* HgCdTe2 in R3m, (01-18) surface: r2SCAN surface energy 0.21 J/m²
* ordered Cs2.5Rb0.5InBiAs in C2/m, no. 12: r2SCAN+rVV10 bulk modulus 13 GPa
* ordered Cs0.5K0.5AlO2 in Pbca, no. 61: r2SCAN+rVV10 calculated band gap 4.97 eV
* CaV2O4 in P21/c, no. 14: r2SCAN+U shear modulus 101 GPa, Young's modulus 257 GPa
* Ca2ReC2 in Pnma, no. 62, (011)-oriented surface: r2SCAN surface energy 0.99 J/m²
* Cs3AsTe3 in P21/c: r2SCAN+rVV10 bulk modulus 14 GPa
* Zn3Ge2Te5 in Cm: r2SCAN with independent particles and HSE06's gap spread of the onset of absorption between polarisations 0.40 eV, electronic permittivity by independent particles 12.39, limiting solar efficiency of a film 30 nm thick 21.3 %, absorption coefficient at 589 nm 24.24 per μm
* ZnSiN2 (zinc silicon nitride) in I-42d, no. 122: r2SCAN density 4.93 g/cm³, energy above competing phases 7 meV/atom, cohesive energy 4.88 eV/atom
* Li2MgSnTe4 in I-4, no. 82, (211)-oriented surface: r2SCAN+rVV10 surface energy 0.50 J/m²
* MgInGaTe2Se2 in C2, no. 5: HSE06 calculated band gap 1.99 eV
* Li6C3Br2 in I4/mmm, no. 139: HSE06 calculated band gap 2.38 eV
* gamma-bismuth triborate: r2SCAN with the gap of HSE06, with independent particles highest principal long-wave refractive index 1.99, energy of the single oscillator that stands for its dispersion 10.0 eV
* NdInO3 (neodymium indate) in P63cm, no. 185: HSE06 (remark: 4f levels left out) calculated least direct gap 3.83 eV [experiment: NdInO3 (Pnma): optical gap 4.13 eV (powder, diffuse reflectance)]
* calcite-type GaBO3 in R-3c, temperature: 300: r2SCAN lattice thermal conductivity in its best direction at 300 K by the Boltzmann equation in r2SCAN 17.50 W/(m K), mean lattice thermal conductivity with one isotope of each element at 300 K by the Boltzmann equation in r2SCAN 17.45 W/(m K), share of the heat-carrying phonons' scattering that is by four-phonon collisions at 300 K by the Boltzmann equation in r2SCAN 2.9 %, free path beyond which half of the heat is carried at 300 K by the Boltzmann equation in r2SCAN 38.9 nm, lattice thermal conductivity along a at 300 K by the Boltzmann equation in r2SCAN 16.93 W/(m K), lattice thermal conductivity along b at 300 K by the Boltzmann equation in r2SCAN 16.93 W/(m K)
* CsAlSeS in P21/c, no. 14: r2SCAN volume 33.1 Å³ per atom
* InHf6N4 in R-3m, no. 166, (01-18)-oriented surface: PBEsol surface energy 1.81 J/m²
* ordered Ga0.2Al0.8P in Cmc21, no. 36, temperature: 300, grain: 20: HSE06 lattice thermal conductivity along c at 300 K by the Boltzmann equation in HSE06 45.37 W/(m K)
* Ti3O5 (trititanium pentoxide) in C2/m, no. 12: r2SCAN+U net magnetic moment 0.00 μB per atom
* MnFeSi2 in Fm-3m: r2SCAN net magnetic moment 0.12 μB per atom
* AgRhS2 in R3m, no. 160: r2SCAN+rVV10 shear modulus 32 GPa, Young's modulus 87 GPa
* Nd3Th in R-3m, no. 166: r2SCAN with the coupling to phonons Sommerfeld coefficient γ in r2SCAN 26.47 mJ/(mol K²)
* CdAs2 (cadmium diarsenide) in I4122, no. 98, (110)-oriented surface: r2SCAN+rVV10 surface energy 0.74 J/m²
* ThNb2WO10 in Cmm2, no. 35: r2SCAN+rVV10 net magnetic moment 0.00 μB per atom
* ZnFeO2 in P-4m2, no. 115: r2SCAN+U bulk modulus 139 GPa